First-principles data

[DFT (PBEsol)] Ge3MgO4 (space group P21/m, no. 11): hole conductivity effective mass (directional harmonic mean) = 1.144 m₀
[r²SCAN+rVV10] AlB2-type yttrium diboride, neutral yttrium vacancy, 24 atoms/cell: electronic density of states near the Fermi level (within about 0.4 eV) = 0.252 states/eV per atom
[DFT (PBE)] zinc-blende indium phosphide(110) surface, 10.5 Å thick film: electron affinity (EA) = 4.13 eV; vs measured: electron affinity = 4.38 eV (single crystal, (110) face, photoelectric threshold minus gap)
[rSCAN] AlN2Sc(11-20) surface (space group R-3m, no. 166), 9.1 Å thick film (remark: doubtful: it includes the strain energy of another functional's geometry): surface energy σ = 2.82 J m-2
[r2SCAN meta-GGA] cadmium chloride (space group R-3m, no. 166), free-standing 2D crystal, layer count 2: IP = 8.39 eV
[DFT (PBE)] Y3Sc4N7 (space group C2/m): volume = 12.9 A^3/atom
[PBE+U] Ba2O6TiZr (space group Pmm2, no. 25), indium substituting for titanium, substituted fraction x = 1/4 (remark: doubtful: the moment doesn't fit the electron count, so bands are partly filled on this k-mesh): theoretical largest energy gap near the Fermi level = 3.046 eV, theoretical occupied-unoccupied gap = 0.000 eV; vs measured: undoped Ba2O6TiZr (alloy, Pm-3m): band gap = 3.3 eV (diffuse reflectance)
[RPBE+D3] diamond (carbon), (111) facet, 14.4-Å-thick slab passivated with hydrogen: IP = 3.40 eV
[MACE-MPA-0 (machine-learned potential)] BeGa2Ti3 (space group P-3m1, no. 164): formation energy from the elements = -0.27 eV/atom
[DFT (PBE)] molybdenum trioxide (space group P4/nmm, no. 129) (remark: doubtful): lattice constant c = 4.282 Å
[DFT (PBE)] TiMn2B6 (space group R-3m): total magnetic moment per atom = 0.41 μB per atom
[DFT-LDA] Fe2Ni (space group P-3m1, no. 164): volume = 10.4 A^3/atom
[r2SCAN meta-GGA] NiRuSi4(101) surface (space group P4/mmm, no. 123), 12.7 Å thick film: work function = 5.15 eV
[DFT-LDA] CdI2-type manganese(II) iodide (remark: not the ground state): total magnetic moment per atom = 1.67 μB per atom
[BLYP] titanium dioxide (anatase), fluorine substituting for oxygen, +2.4% (001) epitaxial strain, dopant fraction 1/20 (remark: doubtful: it includes the strain energy of another functional's geometry): ΔE_sub = -0.62 eV
[PET-OMat-S (machine-learned potential)] C3NbV3W2 (space group R3, no. 146): transverse elastic wave velocity in the polycrystal = 3.441 km s⁻¹, θD^el = 498.7 K
[SevenNet-0 (machine-learned potential)] MoN2Nb (space group P-6m2, no. 187), neutral niobium vacancy, relative to the pure elements, supercell of 48 atoms: defect formation enthalpy ΔHf = -0.31 eV
[HSE06@PBE] GeMg2O4Sn (space group Pm, no. 6): theoretical band gap = 2.60 eV
[DFT (PBEsol)] Ge4SiSn5 (space group Cm, no. 8): electronic density of states near the Fermi level (within about 0.4 eV) = 0.105 states/eV per atom
[PBE0@PBE] InGaAl2N4 (space group I-4), (100) surface, 11.3 Å film: IP = 5.95 eV
[HSE06@PBE] SrS, (110) film, about 8 Å thick, with Ca for the outermost Sr: theoretical band gap = 3.38 eV
[r2SCAN meta-GGA] BiLi2NbO6 (space group R-3, no. 148) (remark: doubtful: it includes the strain energy of another functional's geometry): formation energy from the elements = -2.01 eV/atom
[PET-OMat-S (machine-learned potential)] Co4NiSi10 (space group P-1, no. 2), neutral silicon interstitial, relative to the pure elements, supercell of 30 atoms: defect formation enthalpy ΔHf = 2.30 eV
[PW91] B1 hafnium nitride, tungsten substituting for hafnium, 6.25% W doping: electronic density of states near the Fermi level (within about 0.4 eV) = 0.292 states/eV per atom